crystal, space group, system, experiment, theory, remark, V/N [Å³/atom]
wurtzite BP, P63mc, -, BP (F-43m): volume = 11.68 Å³/atom (diffraction), PET-OMat-S+D3(BJ) (machine-learned potential), -, 11.4
GeSiO4, Imm2, -, -, rigid-ion Morse (force field), -, 8.9
CdZnTe2, R3m, -0.75% equibiaxial strain in (0001), -, AM05, -, 31.0
MgZr2O5, Cmcm, -, -, MACE-MPA-0 (machine-learned potential), -, 14.1
vaterite CaCO3 (Ama2 model), -, at p = 2.5 GPa, "CaCO3 (Ama2) at ambient pressure: volume = 12.51 Å³/atom (293 K, diffraction)", PET-OMat-S (machine-learned potential), -, 12.3
L12 MnNi3, Pm-3m, -, volume = 11.60 Å³/atom (diffraction), DFT (PBEsol), -, 10.8
Cd5ZnS5Se, P2, -1.5% [001] uniaxial strain, -, Stillinger-Weber (force field), -, 24.2
TlIn2P3, I-4m2, -, -, PET-OMat-S (machine-learned potential), -, 27.1
MgZnGe2O6, R3, -2.4% [11-20] uniaxial strain, -, DFT (PBEsol), -, 9.8
ZnHgSeTe, Pmm2, -, -, DFT (PBEsol), -, 28.2
Ba2YNbO6, P4/mmm, "ordered, space group P4/mmm, 33% unlike pairs", Ba2YNbO6 (Fm-3m): volume = 14.99 Å³/atom (diffraction), DFT (PBE), -, 15.6
TiMoN, R3m, -, -, PET-OMAD-S (machine-learned potential), -, 11.9
BaMnO3, R3m, +4.5% biaxial strain in the (0001) plane, unstrained BaMnO3 (P63/mmc): volume = 13.54 Å³/atom (diffraction), PET-OMat-S (machine-learned potential), -, 14.7
tetragonal Ta, P42/mnm, -, Ta (P-421m): volume = 18.34 Å³/atom (diffraction), EAM (force field), -, 18.3
Na3Co3MnO8, R-3m, -, -, PBE+U, -, 10.4
L10 NiCu, -, -, -, WC, -, 10.8
WMoAgAl5, P4/mmm, +1.2% biaxial strain in the (100) plane, -, DFT (LDA), -, 15.1
VSiC2, P63mc, at p = 5 GPa, -, DFT (PBEsol), -, 10.6
MgZn3B, P6/mmm, at 6 GPa, -, DFT (PBE), -, 13.7
ScTaO4, Cmc21, at p = 6 GPa, -, PET-OMat-S (machine-learned potential), -, 12.4
Cu2GeSe3, Cm, -, "Cu2GeSe3 (Cc): volume = 21.48 Å³/atom (293 K, diffraction)", DFT (PBEsol), -, 21.5
Mg4PI5, P-62m, -, -, WC, -, 34.3
CaCuS2, P4/mmm, -, -, DFT (PBEsol), -, 19.2
BiSbTe3, C2/m, -, -, DFT (LDA), -, 31.4
skutterudite IrSb3, -, -, volume = 24.76 Å³/atom (diffraction), DFT (r2SCAN), -, 25.4
bcc Cr, -, at p = 3 GPa, Cr (Im-3m) at ambient pressure: volume = 11.99 Å³/atom (diffraction), DFT (LDA), -, 10.8
TaMoCo6, P-6m2, -1.5% equibiaxial strain in (0001), -, DFT (r2SCAN), -, 11.2
Sc2AlN3, P-3m1, -, -, DFT (PBE), -, 10.5
beta-cristobalite SiO2, I-42d, -, "SiO2 (P3221): volume = 12.58 Å³/atom (298 K, diffraction)", BKS (force field), doubtful, 16.9
SnSiSb2, R3m, -, -, PBE+D3(BJ), -, 34.4
MgZrRuAl, F-43m, -, -, SevenNet-l3i5 (machine-learned potential), -, 17.3
Li2ZnSnS4, I-42m, +0.75% [100] uniaxial strain, -, PET-OMAD-S (machine-learned potential), -, 20.8